FrAgF5 in C2/m, +2% biaxial strain in the (010) plane, other dimensions held | DFT-HSE06 | theoretical electronic band gap 0.00 eV
Ca1 Ge1 H1 Pt1 in No. 129 | BEEF-vdW | theoretical electronic band gap 0.00 eV
Al1 Ir1 Ta1 in No. 74 | DFT-r2SCAN | formation energy -0.66 eV atom⁻¹
hexagonal ZrO | PET-MAD-S 1.6 (machine-learned potential) | atomic volume 13.0 Å³ per atom [measured: ZrO (Fm-3m): volume = 12.33 Å³/atom (diffraction)]
GaAlNP in P3m1 | DFT (LDA) | formation energy -0.60 eV atom⁻¹
Ta2VFeCo2 in C2/m | r2SCAN+rVV10 | formation energy -0.12 eV atom⁻¹
Si2 Ta1 Zr1 in No. 11 | DFT-r2SCAN | average distance from the Ta site to its 7 nearest neighbors 2.693 Å
Al1 Ge1 Pt5 in No. 123 | DFT-HSE06 | formation energy -0.73 eV atom⁻¹
Ag5 Sn1 in No. 5, -2% equibiaxial strain in (100) | DFT (LDA) (remark: doubtful) | ΔE vs. the undeformed cell 6.303 meV/atom
TiVCo2Sb2 in P-4m2 | DFT (LDA) | theoretical electronic band gap 0.00 eV
Cs2SrCdCl6 in Fm-3m | DFT-HSE06 | CBM effective mass 0.40 m₀
CaSc2Pd3 in P4/mmm | DFT-r2SCAN | formation energy -0.87 eV atom⁻¹
S2 Se1 Sn4 Te1 in No. 12 | PET-OMat-S (machine-learned potential) | formation energy -0.38 eV atom⁻¹
Cl3 In1 Li2 in No. 71 | DFT-HSE06 | theoretical electronic band gap 3.72 eV
Ba1 Bi1 Ca1 Si1 in No. 47 | DFT-PBEsol | bulk modulus K 38 GPa
Lu1 O6 P1 Sr2 in No. 225 | r2SCAN0 | theoretical smallest direct gap 7.894 eV
Bi2 Ca1 O6 Sr1 in No. 146, -2.25% equibiaxial strain in (10$\bar{1}$0) | DFT-PBEsol | theoretical smallest direct gap 2.248 eV
Ga2Al2N3As in Cmm2 | PBEsol+D3(BJ) (remark: doubtful: it includes the strain energy of another functional's geometry) | formation energy -0.56 eV atom⁻¹
Ba1 Mg2 Zn2 in No. 65 | HSE12s (remark: doubtful) | density of states within about 0.2 eV of the Fermi energy 0.485 states/eV per atom
Ag1 Au1 Ca1 Ga1 Mg1 in No. 20 | DFT-r2SCAN | softest optical mode frequency at q = 0 (negative if unstable) 34.83 1/cm
Ba2Sc2O5 in P4/mmm | DFT-HSE06 (remark: without LO-TO splitting) | top zone-centre optical mode 742 1/cm
Hf1 Sb2 in No. 129, [110]–[001] shear strain: +2.25% | PET-OMAD-S (machine-learned potential) | ΔE vs. the undeformed cell 1.671 meV/atom | τ 1.005 GPa
MgCd2Zn3S6 in Pmm2 | GLLB-SC | theoretical smallest direct gap 3.192 eV
Ag3 La1 Pd2 in No. 191 | DFT-r2SCAN | ρ$_{ab}$ (phonon-limited, 300 K) 20.30 μΩ-cm | phonon resistivity ρ$_{ph}$ parallel to c at T = 300 K 8.718 μΩ-cm | electron-phonon coupling parameter 0.167 | 300 K electron mean free path 17.14 nm